Computed values

In the lab, Ag (Fm-3m) shows a shear modulus of 27 GPa (isotropic), a Young's modulus of 80 GPa (fcc), a C11 of 124 GPa (single crystal, 300 K) and a C12 of 93.4 GPa (fcc, 298 K). Within r²SCAN, silver (Ag) is found to have a D(E) averaged from about 0.2 eV below to about 0.2 eV above E_F of 0.258 states/eV per atom, an average Fermi velocity of 14.71 10⁵ m/s, a polycrystalline shear modulus in the Voigt-Reuss-Hill approximation of 30.02 GPa, an E_VRH of 82.17 GPa, an elastic tensor component C11 of 125.3 GPa and an elastic tensor component C12 of 93.33 GPa. monoclinic HfTi3Si2Ge2 in Pm, monoclinic (ε_[100] = -2.4%, uniaxial) was studied in r²SCAN, where its D(E) averaged from about 0.2 eV below to about 0.2 eV above E_F equals 0.260 states/eV per atom, its strain energy E_s equals 7.718 meV atom⁻¹ and its uniaxial normal stress (compression negative) equals -6.494 GPa. Within WC, hexagonal GaSn in P63/mmc, hexagonal (remark: without LO-TO splitting) is found to have a highest Γ-point phonon frequency of 149 cm^-1. cubic Mn3AlC in Pm-3m, cubic (ε_[110] = -1.6%, uniaxial) was studied in GGA-PBE, where its mass density equals 6.213 g cm⁻³, its avg. NN distance r_NN equals 2.044 Å, its shortest center-to-vertex distance in the Al coordination polyhedron equals 2.644 Å, its maximum distance from Al to its first-shell neighbors equals 2.705 Å and its average lateral strain equals 0.440 %. cubic Mg3Ru2 in P4132, cubic (+1% (001) biaxial strain) was studied in PET-OMAD-S (machine-learned potential), where its strain energy E_s equals 1.532 meV atom⁻¹ and its mean in-plane stress (negative in compression) equals 1.572 GPa. hexagonal ordered Pd2Ge0.5Si0.5 in P-6m2, hexagonal was studied in GGA-PBEsol, where its D(E) averaged from about 0.2 eV below to about 0.2 eV above E_F equals 0.515 states/eV per atom. When unstrained ScPO4 (I41/amd) is measured, the optical gap is 7.5 eV (powder, exciton peak in VUV luminescence excitation spectrum). zircon-type scandium phosphate in I41/amd, tetragonal (+0.5% (001) biaxial strain) was studied in rSCAN, where its calculated E_g equals 5.19 eV. Within GGA-PBEsol, ZrGeCSi in P3m1 is found to have a V/N of 18.1 A^3/atom. orthorhombic HfZr2N3 in Cmmm, orthorhombic was studied in PET-OMat-S (machine-learned potential), where its V/N equals 12.0 A^3/atom. Within DFT-LDA, monoclinic Ga4P2AsSb in Cm, monoclinic is found to have a V/N of 22.2 A^3/atom. orthorhombic aluminum tantalate (AlTaO4) in Cmc21, orthorhombic was studied in r2SCANh, where its calculated direct gap E_g,dir equals 4.673 eV. hexagonal Ru2Au2CdGe in P-6m2, hexagonal was studied in GGA-PBE, where its mass density equals 13.16 g cm⁻³, its avg. NN distance r_NN equals 2.662 Å, its length of lattice vector a equals 4.540 Å, its c lattice constant equals 5.522 Å and its average Ru-site bond length (11 nearest neighbors) equals 2.833 Å. Sr2HfZrO6 in P4/mmm (on the lattice of Ba2HfZrO6) was studied in GGA-PBEsol, where its minimum optical phonon frequency ω_min at the Γ point (imaginary modes negative) equals -71.69 cm^-1, its relative permittivity ε_r (electronic contribution, averaged over directions) equals 4.546, its isotropically averaged refractive index n(λ → ∞) equals 2.132 and its birefringence n_∥ − n_⊥ relative to the optic axis equals -0.002. monoclinic Li5TaO5 in C2/m, monoclinic was studied in rSCAN, where its V/N equals 9.7 A^3/atom. TiHf2O6 in C222 was studied in r²SCAN, where its calculated direct gap E_g,dir equals 4.940 eV. SnGe2 in P3m1 was studied in PET-OMAD-S (machine-learned potential), where its V/N equals 26.6 A^3/atom. Within GGA-PBE, WSO6 in P4/mmm is found to have a mass density of 5.210 g cm⁻³, an avg. NN distance r_NN of 1.781 Å, a length of lattice vector a of 3.744 Å, a c lattice constant of 7.093 Å and an average S-site bond length (6 nearest neighbors) of 1.791 Å. Within GGA-PBE, a sheet of BiTeCl is found to have an IP of 6.11 eV. Within r2SCAN+D3(BJ), hexagonal tantalum disulfide (TaS2) in P63/mmc, hexagonal (lattice fixed to that of TaSe2) is found to have a D(E) averaged from about 0.2 eV below to about 0.2 eV above E_F of 0.814 states/eV per atom. trigonal MoVS4 in P-3m1, trigonal was studied in r2SCAN+rVV10, where its net magnetic moment μ equals 0.16 μ_B/atom. Within PBE0, monoclinic Pb3Sn3S5Se in Cm, monoclinic is found to have a calculated E_g of 0.66 eV. Within HSE, a two-dimensional structure of Bi2InSbTe6 (strained +0.5% along both in-plane axes) (remark: doubtful: the step to a band edge, which was taken from another method's bands, may not hold here) is found to have an electron affinity (EA) of 4.45 eV. Within DFT-LDA, AuCu6 in R-3m is found to have a D(E) averaged from about 0.2 eV below to about 0.2 eV above E_F of 0.296 states/eV per atom. Within LAK, tetragonal CoCuAl2 in P4/mmm, tetragonal is found to have a net magnetic moment μ of 0.18 μ_B/atom.